Simulation summary

Calculations on the Ba-Zn-Ga compound Ba<sub>2</sub>ZnGa [Imm2] with HSE12s+SOC (remark: doubtful) yield a N(E) within ~0.2 eV of E<sub>F</sub> of 0.669 states/eV per atom. Calculations on Cr3WTi2C6 [C2/m] (-4.5% uniaxial strain along [010]) with PBEsol yield an atomic volume of 8.9 Å^3/atom. Calculations on wurtzite CdSe [P63mc] with LDA yield an electron band mass of 0.05 mₑ. In the lab, it shows an electron mass of 0.13 m_e (mean value). Calculations on the Zr-V-Au compound Zr<sub>2</sub>VAu [P4/mmm] with r2SCAN yield a K<sub>0</sub> of 134 GPa. With PBEsol, we obtain for LuFeSi (lutetium iron silicide) [Pnma] an atomic volume of 15.3 Å^3/atom. With SevenNet-0 (machine-learned potential), we obtain for the Ba-Rh-Au-Zn compound Ba<sub>4</sub>Rh<sub>2</sub>AuZn [P-6m2] (remark: without LO-TO splitting) a highest optical phonon frequency at Γ of 149 cm⁻¹. With DD-RSH-CAM, we obtain for Rb<sub>2</sub>TeCl<sub>4</sub>Br<sub>2</sub> [I4/mmm] a calculated band-gap energy of 4.13 eV. With PBEsol, we obtain for the Ca-Ni-Zn compound Ca<sub>2</sub>NiZn<sub>2</sub> [Immm] an atomic volume of 20.5 Å^3/atom. Calculations on Hf<sub>2</sub>PdSb<sub>3</sub> (hafnium palladium antimonide) [P-4m2] with HSE06 yield a formation energy per atom of -0.62 eV per atom. With HSE06, we obtain for the Hf-Zr-Cu-Ga compound HfZrCu<sub>2</sub>Ga<sub>2</sub> [P-6m2] (uniaxial [0001] strain of +1%, laterally clamped) a calculated band-gap energy of 0.00 eV. With r2SCAN, we obtain for a 2D sheet of ordered NbS<sub>1.5</sub>Te<sub>0.5</sub> (uniaxial strain ε<sub>xx</sub> = -0.8%, x ∥ shortest lattice vector) a lattice parameter along the a axis of 3.410 Å, a lattice parameter b of 5.964 Å, a ⟨d<sub>NN</sub>⟩ of 2.523 Å, a thickness d from the bottommost to the topmost atom of 3.510 Å, a smallest first-neighbour distance of sulfur of 2.455 Å and a distance from S to its farthest first-shell neighbor of 2.497 Å. Calculations on the Hf-Mn-Pd compound Hf<sub>4</sub>MnPd<sub>3</sub> [P4/mmm] (lattice fixed to that of Ti<sub>4</sub>MnPd<sub>3</sub>) with PBEsol (remark: doubtful) yield a G<sub>H</sub> of 69.93 GPa, a VRH Poisson's ratio of 0.392, a longitudinal sound speed in the polycrystalline material of 5.027 km s⁻¹, an isotropic aggregate V<sub>S</sub> of 2.119 km s⁻¹ and an elastic-constant Debye temperature T<sub>D</sub> of 292.5 K. Calculations on Ba3Bi2S7 [I4/mmm] with PBEsol yield an atomic volume of 28.3 Å^3/atom. Calculations on RbPbRhF<sub>6</sub> (rubidium lead rhodium fluoride) [F-43m] with LDA yield a formation energy per atom of -2.41 eV per atom. Calculations on the Co-Ni-Al compound CoNi<sub>2</sub>Al [P4/mmm] with LDA yield an atomic volume of 10.5 Å^3/atom. With r2SCAN, we obtain for the Lu-Co-Ga compound LuCoGa<sub>5</sub> [P4/mmm] (-0.8% strain applied along the [110] axis) a N(E) within ~0.2 eV of E<sub>F</sub> of 0.254 states/eV per atom, an E(ε) − E(0) of 0.470 meV atom⁻¹ and a σ (uniaxial, tension positive) of -1.127 GPa. With PET-OMat-S (machine-learned potential), we obtain for the Ti-Co-Ag compound Ti<sub>8</sub>Co<sub>3</sub>Ag [P4/mmm] a G<sub>H</sub> of 59.21 GPa, a Hill-averaged Young's modulus of 154.2 GPa, a stiffness matrix element C11 of 219.7 GPa, a stiffness matrix element C12 of 84.48 GPa, a stiffness matrix element C13 of 94.84 GPa and a stiffness matrix element C33 of 184.3 GPa. Calculations on trigonal Se (+3% strain applied along the [11-20] axis) with MACE-MPA-0+D3(BJ) (machine-learned potential) yield an E(ε) − E(0) of 0.992 meV atom⁻¹ and a σ (uniaxial, tension positive) of 0.367 GPa. Calculations on the Nb-Au compound NbAu<sub>2</sub> [Fd-3m] with MN15-L yield a N(E) within ~0.2 eV of E<sub>F</sub> of 1.523 states/eV per atom. Calculations on LiHgPS<sub>4</sub> [I-4] with r2SCAN+rVV10 yield an atomic volume of 23.0 Å^3/atom. With HISS, we obtain for the Ba-Pt compound Ba<sub>4</sub>Pt [Pm-3m] a K<sub>0</sub> of 17 GPa. With HSE06, we obtain for the Mg-Zr compound Mg<sub>5</sub>Zr<sub>3</sub> [I4/mmm] (-4.5% biaxial strain parallel to (001), zero out-of-plane strain) a calculated band-gap energy of 0.00 eV. With r2SCAN, we obtain for Ruddlesden–Popper Sr<sub>3</sub>Ru<sub>2</sub>O<sub>7</sub> [I4/mmm] ((110) in-plane biaxial strain of -2%) a strain perpendicular to the (110) plane of 1.664 %. Calculations on face-centered cubic Au (+1.2% strain applied along the [110] axis) with r2SCAN+D3(BJ) yield an atomic volume of 17.2 Å^3/atom. When unstrained Au (Fm-3m) is measured, the volume is 16.96 Å³/atom (diffraction). With r2SCAN, we obtain for ordered AlAs<sub>0.4</sub>Sb<sub>0.6</sub> [R-3m] (uniaxial [0001] strain of +2%, laterally clamped) a N(E) within ~0.2 eV of E<sub>F</sub> of 0.359 states/eV per atom, an E(ε) − E(0) of 3.379 meV atom⁻¹ and a σ (uniaxial, tension positive) of 2.420 GPa. With OFR2, we obtain for Sr<sub>3</sub>NbFe<sub>2</sub>Se<sub>9</sub> (strontium niobium iron selenide) [P-3m1] a formation energy per atom of -0.92 eV per atom. With r2SCAN, we obtain for Pd2CuSn [P4/mmm] (on the lattice of Pd2AgSn) a ⟨d<sub>NN</sub>⟩ of 2.785 Å and an average distance from the Cu site to its 12 nearest neighbors of 2.845 Å. With PET-MAD-S 1.6 (machine-learned potential), we obtain for Cs2RbBiF6 [Fm-3m] an atomic volume of 23.6 Å^3/atom. Experiment gives Cs2RbBiF6 (Fm-3m) a volume of 22.96 Å³/atom (diffraction). With HSE06, we obtain for UCu<sub>2</sub>Ge<sub>2</sub> (uranium copper germanide) [I4/mmm] a calculated band-gap energy of 0.00 eV. In the lab, UCu2Ge2 (I4/mmm) shows a band gap of 0 eV (ThCr2Si2 type, a metal, no gap). With PBEsol, we obtain for MgCdHg<sub>2</sub>S<sub>4</sub> (magnesium cadmium mercury sulfide) [Pmm2] (lattice fixed to that of MgCdHg<sub>2</sub>Se<sub>4</sub>) a K<sub>0</sub> of 30 GPa. With HSE06, we obtain for In<sub>2</sub>Cu<sub>2</sub>BiSb (indium copper bismuth antimonide) [P-4m2] (pressure: 2 GPa) a calculated band-gap energy of 0.00 eV. With HSE06, we obtain for the Ni-Co-Ga compound Ni<sub>3</sub>Co<sub>3</sub>Ga<sub>2</sub> [Pmmm] ((001) in-plane biaxial strain of +1.2%) (remark: doubtful: it relaxed to a cell whose proportions differ from the given one's by over 8%) an atomic volume of 12.1 Å^3/atom.